- F6PbSnTl2 (No. 1): r²SCAN+rVV10 K0 26 GPa
- molybdenum pentoxide (No. 15): r²SCAN+U largest atomic magnetic moment 0.44 μB, Js 0.00 T, energy gain of the FM state over the most stable alternative spin configuration -9 meV per magnetic atom
- Lu6O11Sr2 (No. 12): r2SCAN meta-GGA net magnetic moment μ 0.0 μB/atom
- BLaRh (No. 198): r2SCAN meta-GGA net magnetic moment μ 0.0 μB/atom
- Cl6Fe2Rb (No. 156): r²SCAN+U ρ_calc 2.62 g/cc, signed distance to the hull of all other phases (positive above) 37 meV per atom
- AlN2Sc (No. 141): HSEsol calculated band gap Eg 2.0 eV
- Y3Co3Fe2O12 (Ia-3d): r²SCAN+U formation energy from the elements -2.4 eV per atom
- CrMoO4 (No. 109): r²SCAN+U current spin polarization along the optimal direction 0.0 %, maximum altermagnetic spin splitting 0.00 eV, mean altermagnetic spin-splitting energy ⟨ΔE⟩ 0.000 eV, energy of the lowest non-altermagnetic order relative to the lowest altermagnetic order -37.6 meV per magnetic atom
- Br2Cl4Pd3 (No. 12): HSE06 hybrid DFT calculated band gap Eg 2.1 eV
- ZrTe3 (P21/m): DFT (PBE) net magnetic moment μ 0.0 μB/atom
- NbIrGe (Pnma): r2SCAN meta-GGA formation energy from the elements -0.6 eV per atom
- Ta5B12 (R-3m), no spin: r2SCAN meta-GGA formation energy from the elements -0.7 eV per atom
- lithium disilicate (No. 37): HSE06 hybrid DFT calculated direct gap Eg^dir 7.24 eV
- AsBa2Cl (No. 227): r²SCAN+rVV10 net magnetic moment μ 0.0 μB/atom
- In2Mg2S5 (No. 164): r²SCAN+rVV10 calculated band gap Eg 1.6 eV
- Na3NiO4 (No. 31): r²SCAN+U formation energy from the elements -1.1 eV per atom
- CaPdTe (No. 186): DFT (PBE) ρ_calc 6.22 g/cc, cohesive energy 3.76 eV per atom, DOS at the Fermi level 0.01 per eV per atom
- Cu4InMn (No. 216): r2SCAN meta-GGA largest atomic magnetic moment 4.21 μB, Js 0.59 T, unsigned degree of spin polarisation at EF 30 %, energy gain of the FM state over the most stable alternative spin configuration 68.6 meV per magnetic atom [experimental value: Cu4InMn (P63mc): ordered moment = 4.5 μB (for Mn, at 22 K, by neutron diffraction)]
- K2SrWO5 (Cmcm): r2SCAN meta-GGA mean atomic volume 17 Å3/atom
- triclinic niobium trisulfide: r²SCAN+rVV10 formation energy from the elements -1.0 eV per atom
- Fe3Lu2Si (No. 194): r2SCAN meta-GGA mean atomic volume 16 Å3/atom
- CaFe12 (I4/mmm): r2SCAN meta-GGA mean atomic volume 13 Å3/atom
- Na2AcCmPo4 (I-4m2): the Hubbard-I limit (on PBEsol, with multiplets scaled as the lanthanides' are) Hubbard-I f-ion valence 3, energy to transfer an electron from the valence band to the f shell (Hubbard-I) 3.4 eV
- tungsten aluminum boride (No. 63): r2SCAN meta-GGA modulus of elasticity in shear 161 GPa, Young's modulus 395 GPa
- K2NiF4-type Ba2S4Zr: r²SCANh formation energy from the elements -2.3 eV per atom
- Co7Ni (Im-3m): DFT (PBE) net magnetic moment μ 1.6 μB/atom
- Li6NpO6 (No. 166): r2SCAN meta-GGA calculated band gap Eg 2.3 eV
- Ag2CsS4Ta (No. 40): HSE06 hybrid DFT calculated direct gap Eg^dir 3.19 eV
- PbSb2O6-type calcium metaantimonate (No. 162): DFT (PBE) ρ_calc 5.03 g/cc, cohesive energy 4.74 eV per atom
- Mn2Pd9Ru (No. 164): r2SCAN meta-GGA net magnetic moment μ 1.1 μB/atom
- NaO6TaW (No. 146): G0W0@r²SCAN calculated difference between the direct and fundamental G0W0 band gaps without excitonic effects 0.04 eV
- Co15Th2Zn2 (No. 166): r2SCAN meta-GGA largest atomic magnetic moment 1.82 μB, Js 1.05 T, unsigned degree of spin polarisation at EF 53 %, energy gain of the FM state over the most stable alternative spin configuration 145 meV per magnetic atom